Calculated properties

Calculations on a (110) slab of Ni2AuBi (Fm-3m, no. 225) (8.9 Å thick film) with WC yield a DOS within ~0.2 eV of EF of 0.789 states/eV per atom.
With DFT-PBE, we obtain for a (100) slab of beta-tin-type indium(III) antimonide (14.5 Å thick film) a DOS within ~0.2 eV of EF of 0.476 states/eV per atom.
With DFT-PBEsol, we obtain for a (001) slab of B1 indium(III) nitride (7.0 Å thick film) a DOS within ~0.2 eV of EF of 0.128 states/eV per atom.
Calculations on a (110) slab of B2 TiCo (Pm-3m, no. 221) (6.3 Å thick film) with vdW-DF yield a DOS within ~0.2 eV of EF of 0.752 states/eV per atom, a spin polarization around the Fermi energy of -0.37 % and a maximum spin magnetic moment on a single atom of 0.199 μ_B.
With DFT (LDA), we obtain for hcp nickel (P63/mmc, no. 194) a DOS within ~0.2 eV of EF of 1.947 states/eV per atom, a mean Fermi speed of 2.174 10⁵ m/s, a spin polarization around the Fermi energy of -80.85 % and a maximum spin magnetic moment on a single atom of 0.570 μ_B. Experiment gives Ni (Fm-3m) an ordered moment of 0.62 μB (for Ni, neutron scattering).
With PBE+rVV10L, we obtain for a (100) slab of orthorhombic TiNiSi (12.3 Å thick film) a DOS within ~0.2 eV of EF of 0.607 states/eV per atom.
With DFT-PBEsol, we obtain for a (11-20) slab of dititanium carbide (Ti2C) (R-3m, no. 166) (4.6 Å thick film) a DOS within ~0.2 eV of EF of 1.190 states/eV per atom.
With DFT-PBEsol, we obtain for a (11-20) slab of NiAgAl2 (R-3m, no. 166) (4.2 Å thick film) a DOS within ~0.2 eV of EF of 0.696 states/eV per atom.
Calculations on a sheet of CdI2-type FeBr2 (P-3m1) (2 layers) with rev-vdW-DF2 yield a DOS within ~0.2 eV of EF of 0.940 states/eV per atom, a spin polarization around the Fermi energy of -100 % and a maximum spin magnetic moment on a single atom of 3.452 μ_B.
Calculations on a free-standing 2D crystal of nickel thiogallate (NiGa2S4) (P-3m1, no. 164) (2 ML) with rev-vdW-DF2 (remark: doubtful: the smearing may have much effect on the result) yield a DOS within ~0.2 eV of EF of 0.367 states/eV per atom, a spin polarization around the Fermi energy of -22.67 % and a maximum spin magnetic moment on a single atom of 1.122 μ_B.
Calculations on a (010) slab of iron diantimonide (FeSb2) (Pnnm, no. 58) (12.9 Å thick film) with DFT-r2SCAN (remark: doubtful) yield a DOS within ~0.2 eV of EF of 0.318 states/eV per atom.
Calculations on a (110) slab of elemental iron (Fe) (Fm-3m, no. 225) (3.6 Å thick film) with revPBE (remark: doubtful) yield a DOS within ~0.2 eV of EF of 2.264 states/eV per atom.
With DFT-PBEsol, we obtain for a (001) film of TiSi2 (about 9 Å thick, with Zr for the outermost Ti) a DOS within ~0.2 eV of EF of 0.618 states/eV per atom.
With optB88-vdW, we obtain for a film, in (10-10) orientation, of SnCu (with a thickness of about 7 Å) a DOS within ~0.2 eV of EF of 0.758 states/eV per atom.
With optB88-vdW, we obtain for dicalcium cuprate (Ca2CuO3) (Immm, no. 71) a DOS within ~0.2 eV of EF of 0.124 states/eV per atom.
Calculations on the (010) surface of Hf5NbC6 (C2/m) (9.8 Å film) with DFT-PBE yield a DOS within ~0.2 eV of EF of 0.334 states/eV per atom.
With DFT-r2SCAN, we obtain for Ni2Al5 (C2/m, no. 12) a DOS within ~0.2 eV of EF of 0.328 states/eV per atom.
Calculations on TiW4 (Fmmm, no. 69) with DFT-PBE yield a DOS within ~0.2 eV of EF of 0.680 states/eV per atom.
Calculations on a (100) slab of Ga3SbS4 (I4/mmm, no. 139) (13.5 Å thick film) with DFT-PBEsol yield a DOS within ~0.2 eV of EF of 0.370 states/eV per atom.
With vdW-DF-cx, we obtain for a (010) slab of TiPdSi2 (P21/m, no. 11) (5.3 Å thick film) a DOS within ~0.2 eV of EF of 0.623 states/eV per atom.
Calculations on a (110) slab of full-Heusler Co2ZrGa (6.3 Å thick film) with DFT-PBEsol yield a DOS within ~0.2 eV of EF of 0.705 states/eV per atom and a maximum spin magnetic moment on a single atom of 0.000 μ_B.
With RPBE, we obtain for a (110) film of NaBi (about 12 Å thick ({100} on the underlying cubic axes)) (remark: doubtful) a DOS within ~0.2 eV of EF of 0.615 states/eV per atom.
With r2SCAN+D3(BJ), we obtain for a free-standing 2D crystal of 1T-tantalum(IV) sulfide (1 ML) a DOS within ~0.2 eV of EF of 0.522 states/eV per atom.
Calculations on RhCuAl2 (C2/m, no. 12) with DFT-PBEsol yield a DOS within ~0.2 eV of EF of 0.347 states/eV per atom, a mean Fermi speed of 6.992 10⁵ m/s, a VRH shear modulus G of 59.51 GPa, a polycrystalline Young's modulus (Hill) of 158.1 GPa, a νH of 0.328 and a polycrystalline longitudinal sound velocity of 5.858 km/s.